DFT results

Crystal	Symmetry	Case	Functional	Remark	Result	experimental value
In2Al4N3P3	P3m1	Fe_Al center (site 4 of 4), substitution level 1/12	mBEEF	doubtful: the moment doesn't fit the electron count, so bands are partly filled on this k-mesh	net magnetic moment of the simulation cell (spin only) 4.875 μ_B; largest local spin magnetic moment μ_spin 3.497 μ_B	-
Pd2Ge	I4/mmm	Bi_Ge center, substitution level 1/8	vdW-DF2	doubtful: it includes the strain energy of another functional's geometry	substitution energy 0.98 eV	-
Mn2Rh3Sb	P-3m1	(11-20) face, t_film = 8.7 Å	r²SCAN	-	WF 4.63 eV	-
AlB2-type VB2	P6/mmm	-	mBEEF	-	calculated band gap 0.00 eV	band gap = 0 eV (a metal, no gap)
IrCo2	P-6m2	-	HISS	not the ground state; doubtful: the run may have ended in a false, metastable or unconverged electronic or spin state	near-EF spin polarization -39.00 %; largest local spin magnetic moment μ_spin 2.278 μ_B	-
Ba2Ag4Sn3Bi	P-4m2	Sb substituting for Sn (4-fold site), 1 in 12	mBEEF	-	N(E) within ~0.4 eV of EF 0.444 states/eV per atom	-
TiTaO4	P2/c	-	PBEsol+U	-	magnetization M 0.17 Bohr magnetons per atom	-
CaAl2O4	P21/m	Zn substituting for Ca, 1 in 4	PBEsol	-	a 5.578 Å; b lattice parameter 3.763 Å; lattice constant c 7.004 Å; doped-site bond distance d_avg, averaged over the 7 nearest neighbours 2.449 Å; relative change in volume per atom -0.294 %	-
Sr3GeO5	I4/mcm	Si substituting for Ge, 1 in 4	r²SCAN	-	substitution energy -3.91 eV	-
AgC2S2O6F6	P-1	sheet, 1 layer	r2SCAN+D3(BJ)	-	WF 7.07 eV	-
cubic In2Ge2O7	-	Y_In center, substitution level 1/8	r2SCAN+rVV10	doubtful: it includes the strain energy of another functional's geometry	substitution energy -5.53 eV	-
Mn11Si5	Pm-3m	-	optB88-vdW	doubtful	N(E) within ~0.4 eV of EF 1.025 states/eV per atom; near-EF spin polarization 54.58 %; largest local spin magnetic moment μ_spin 2.199 μ_B	-
In2Ga2Al2N3AsP2	P1	-	LDA	-	N(E) within ~0.4 eV of EF 0.129 states/eV per atom	-
Bi3AsSe3	P21/m	(010) surface, 8.4 Å film	HSE12s	-	calculated direct band gap 0.946 eV	-
BaSr2CaSb2O	I4mm	-	r²SCAN	-	E_form -1.81 eV per atom	-
Mn3Ga4	R-3m	(0001) face, t_film = 6.5 Å	PBEsol	-	N(E) within ~0.2 eV of EF 0.706 states/eV per atom; near-EF spin polarization -59.65 %; largest local spin magnetic moment μ_spin 2.775 μ_B	-